DFT results

Calculations on Ga3AlP4 (Amm2) with GGA-PBEsol yield a calculated bandgap energy of 1.4 eV. With GGA-PBEsol, we obtain for the (110) FeMn surface (P4/mmm) (5.1 Å film) (remark: doubtful) a calculated bandgap energy of 0.0 eV. With HSEsol, we obtain for Al5As2In3P6 (C2) a calculated bandgap energy of 2.2 eV. With rVV10, we obtain for a freestanding sheet of AlB3N4 a calculated bandgap energy of 3.9 eV. With PBE0@PBE, we obtain for GaO4P (I-4) a calculated bandgap energy of 7.5 eV. Experimentally, GaO4P (P3121) has a band gap of 7.1 eV. Calculations on the (001) surface of BiAsO4 (I41/a) (5.8 Å film) with HSE yield a calculated bandgap energy of 4.0 eV. Calculations on the (0001) surface of Cu2Al3 (P-3m1) (5.0 Å film) with PW91 yield a calculated bandgap energy of 0.0 eV. With r2SCAN0, we obtain for MgCdZn2O4 (Amm2) a calculated bandgap energy of 3.3 eV. With DFT-LDA, we obtain for CNTiV (R3m) a calculated bandgap energy of 0.0 eV. With GGA-PBE, we obtain for the (100) O3SSc4Se2 surface (C2) (4.4 Å film) a calculated bandgap energy of 1.8 eV. Calculations on the (010) CdSb surface (Pbca) (8.2 Å film) with PBE+D3(BJ) yield a calculated bandgap energy of 0.7 eV. As measured, bulk CdSb (Pbca) has a band gap of 0.46 eV (298 K). With r²SCAN, we obtain for H3La (Fm-3m) (remark: doubtful: the gap is so narrow that the bands may be crossed or inverted) a calculated bandgap energy of 0.1 eV. In experiments on it, the optical gap is 1.87 eV. With DFT-LDA, we obtain for the (010) NiPdSi2 surface (P21/m) (10.2 Å film) a calculated bandgap energy of 0.0 eV. With HSE06@PBE, we obtain for CdHgS2 (Pmn21) a calculated bandgap energy of 1.2 eV. Calculations on Ge2O6Ti (C2) with HSE yield a calculated bandgap energy of 5.8 eV. With HSE, we obtain for the (101) rutile O2Ti surface (P42/mnm) (5.0 Å film) a calculated bandgap energy of 4.0 eV. When bulk O2Ti (rutile, P42/mnm) is measured, the band gap is 3.0 eV (direct).